DFT results

Compound & Space group & Case & measured & Functional & Remark & Result \\
\hline
tetragonal C$_4$GaTi$_8$ & I4/m & - & - & PET-OMAD-S (machine-learned potential) & - & volume 13.0 Å³ per atom \\
Li4Sr4As3P & Pm & - & - & BEEF-vdW & - & volume 23.2 Å³ per atom \\
Ta6WMo & I4/mmm & +0.5% biaxial strain in the (110) plane & - & r2SCAN & - & density of states within about 0.2 eV of the Fermi level 1.065 states/eV per atom; energy relative to the unstrained cell 0.918 meV/atom; mean in-plane stress, positive in tension 1.398 GPa \\
8H-ZnS & P63mc & +2.4% biaxial strain in the (11-20) plane, other dimensions held & unstrained ZnS (8H, P63mc): band gap = 3.83 eV & HSE06 & - & calculated band gap 3.02 eV \\
rhombohedral CuGa$_4$MnSe$_8$ & R3m & - & - & HSE06 & - & formation energy -0.57 eV per atom \\
hexagonal Ga$_3$Pd$_2$RhSc$_3$ & P$\bar{6}$2m & - & - & PET-OMAD-S (machine-learned potential) & - & bulk modulus 113 GPa \\
tetragonal BaFPRu & P4/nmm & ε = +2% along [100], all other strain components zero & - & PBEsol & - & density of states within about 0.2 eV of the Fermi level 0.319 states/eV per atom; energy relative to the unstrained cell 3.570 meV/atom; uniaxial stress, positive in tension 3.088 GPa \\
trigonal Hf$_6$N$_6$S$_2$Te & P$\bar{3}$1m & - & - & PBEsol & - & formation energy -1.68 eV per atom \\
tetragonal AgSc$_2$ & I4/mmm & at the lattice parameters of Ti$_2$Ag & - & r2SCAN & - & mean distance to the nearest neighbour 2.799 Å; mean distance from the Sc site to its 12 nearest neighbours 2.920 Å \\
tetragonal Mn$_3$Ni$_4$Pt & I4/mmm & - & - & PBEsol & - & volume 11.3 Å³ per atom \\
HfZr3Mo2Si4 & Amm2 & -1% biaxial strain in the (001) plane & - & HSE06 & - & density of states within about 0.2 eV of the Fermi level 0.255 states/eV per atom; energy relative to the unstrained cell 3.842 meV/atom; mean in-plane stress, positive in tension -3.700 GPa \\
Ag2CaSnO4 & P2/m & on the lattice of K2CaSnO4 & - & PBEsol & - & density of states within about 0.2 eV of the Fermi level 0.320 states/eV per atom \\
trigonal BaCr$_4$O$_8$Sr & P$\bar{3}$1m & - & - & rigid-ion Morse (force field) & doubtful: it relaxed to a cell whose proportions differ from the given one's by over 8%; without LO-TO splitting & highest zone-center phonon frequency 814 cm⁻¹ \\
C34H42N6NiS4 & P-1 & at 0.5 GPa & - & r2SCAN+D3(BJ) & doubtful: two programs disagree under rVV10 & lattice constant a 6.869 Å; lattice constant c 15.80 Å \\
α-niobium dioxide & I4$_1$/a & (001) in-plane biaxial strain of +1% & unstrained NbO2 (I41/a): volume = 11.59 Å³/atom (diffraction) & PBEsol & - & volume 11.7 Å³ per atom \\
monoclinic BeCuGaSe$_3$ & Cc & (001) in-plane biaxial strain of +0.5% & - & GLLB-SC & - & hole mass (harmonic mean over directions) 0.409 m_e \\